Calculations on kyanite (Al2SiO5) with DD-r2SCANH yield an excess of the least direct gap over the band gap by DD-r2SCANH of 0.12 eV. Calculations on orthorhombic Pt2MnSi [Pnma] with r²SCAN yield a largest atomic moment of 4.13 μB, a magnetisation of 0.82 T, a size of the spin polarisation at Fermi level of 17 % and a lead of parallel spins over the best other order of 14 meV per magnetic atom. Calculations on orthorhombic TiCoSi [Pnma] with r²SCAN yield a density of 5.80 g/cm³, an energy above competing phases of -39 meV/atom, a cohesive energy of 5.44 eV/atom and a states at Fermi level of 0.43 per eV per atom. Calculations on monoclinic La7Ti8RuSb8O48 [C2] with PBEsol (remark: the magnetic order is undecided) yield a net moment of 0.01 μB per atom. Calculations on orthorhombic Pt3Ge2(130) surface [Cmcm] with r²SCAN yield a work function of 5.00 eV. Calculations on CuIn2S3I [P1] with HSE06 yield a net moment of 0.00 μB per atom. Calculations on trigonal Na8Tl7Ni8SbF48 [P3] with HSE06 yield a calculated band gap of 3.02 eV. With the study of adsorption in HSE06+D4 (starting from r2SCAN+rVV10's structures), we obtain for the (110) surface of OsSi2 [Cmce] an adsorption energy of CO by HSE06+D4 of -1.87 eV. Calculations on monoclinic LiInGe2O6 [C2/c] with r²SCAN yield an energy of formation of -1.93 eV per atom. With r²SCAN, we obtain for orthorhombic CsVWO6 [Ima2] a volume of 14.8 Å³ per atom. With r²SCAN, we obtain for monoclinic Ta2Mo2C3 [C2/m] a volume of 11.9 Å³ per atom. With HSE06, we obtain for Sc2O3 [R-3] a calculated least direct gap of 6.09 eV. In the lab, Sc2O3 (Ia-3) shows an optical gap of 5.65 eV (polycrystal, Tauc analysis of the UV absorption edge). With r²SCAN, we obtain for the (103) surface of Sc3Ag4Al4 [Immm] a surface energy of 1.31 J/m². With r²SCAN, we obtain for tetragonal ScCu3(100) surface [I4/mmm] a work function of 3.72 eV. Calculations on triclinic Cd3(BO3)2 (cadmium orthoborate) [P-1] with r²SCAN yield a shear modulus of 31 GPa and a Young's modulus of 86 GPa. Calculations on monoclinic Ag2ZnSiO4 [Pc] with r2SCAN, without spin-orbit coupling, over all directions yield a mean electron mass of 0.36 electron masses. With r²SCAN, we obtain for rhombohedral MnCo2Ga4(0001) surface [R-3m] a work function of 4.44 eV. With HSEsol, we obtain for monoclinic Ag24SbP7Se32 [Cm] an energy of formation of -0.18 eV per atom. With the study of adsorption in HSE06 (starting from r2SCAN's structures), we obtain for double perovskite Ca2ScTaO6(10-1) surface an adsorption energy of H by HSE06 of 0.81 eV. Calculations on orthorhombic V4GaN2 [Cmcm] with r²SCAN yield a density of 6.50 g/cm³, an energy above competing phases of 74 meV/atom, a cohesive energy of 5.34 eV/atom and a states at Fermi level of 0.63 per eV per atom. Calculations on trigonal CaCrTeO6 [P312] with r2SCAN+rVV10 yield a shear modulus of 56 GPa and a Young's modulus of 146 GPa. Calculations on monoclinic Ba12Sr4Ti15GeO48 [Cm] with r2SCANh yield a calculated band gap with spin-orbit coupling of 3.55 eV, a density of 5.88 g/cm³ and an energy above competing phases of 14 meV/atom. With r²SCAN, we obtain for a (101) slab of tetragonal Ni2Si (dinickel silicide) [I4/mmm] (non-spin-polarized) a work function of 4.54 eV. As measured, Ni2Si (Pnma) has a work function of 4.94 eV. Calculations on tetragonal NiTi6N4 [I4/mmm] with r²SCAN yield a bulk modulus of 232 GPa.